In₂Al₃As₅ [C2], ε_biax = -1.5% in the (001) plane, all other strains zero by DFT (PBEsol) -> hole mass (harmonic mean over directions) 0.172 m_e, energy relative to the unstrained cell 5.579 meV/atom, mean in-plane stress, positive in tension -2.450 GPa
Si₂GeSb₄ [P2₁/m] by DFT (PBEsol) -> mean distance from the Sb site to its 3 nearest neighbours 2.682 Å
Li₂NbBiO₆ [R3], R3 configuration, 50% heteroatomic pairs by DFT (PBE) (remark: doubtful: it includes the strain energy of another functional's geometry) -> energy relative to the R3 order with 46% unlike pairs 76.92 meV/atom
Ag2Cu3InSn2 [Pm], +1% uniaxial strain along [010] by MACE-MPA-0 (machine-learned potential) -> volume 18.8 Å³ per atom
HfZrS₃Se [P3m1] by PBE+D3(BJ) (remark: doubtful) -> static dielectric constant 39.9
AlBN2 [Amm2] by rVV10 -> formation energy -0.88 eV per atom
MnFe2Ni3 [C2/m], -1% uniaxial strain along [100] by MEAM (force field) -> volume 11.5 Å³ per atom
In₅P₃As₂ [R3m] by GFN1-xTB (tight binding) -> elastic constant C44 15.71 GPa, Poisson's ratio (Hill average) 0.359, Vickers hardness (empirical estimate) 2.871 GPa, longitudinal speed of sound in a polycrystal 4.160 km/s, transverse speed of sound in a polycrystal 1.950 km/s, elastic Debye temperature 217.5 K
Y2C2IBr, sheet, -1% uniaxial strain along a shortest lattice vector by CHGNet 0.3.0 (machine-learned potential) -> energy relative to the unstrained cell 0.202 meV/atom, uniaxial stress, positive in tension -0.286 N/m
WMoSSe3 [P3m1] by vdW-DF-C09 -> mean electron effective mass 0.61 electron masses
rock salt GaAs [Fm-3m] by DFT (PBEsol) -> volume 18.8 Å³ per atom [measured: GaAs (F-43m): volume 22.59 Å³/atom (diffraction)]
Pb₃S₂Se [I4/mmm] by PET-OMat-S (machine-learned potential) -> formation energy -0.55 eV per atom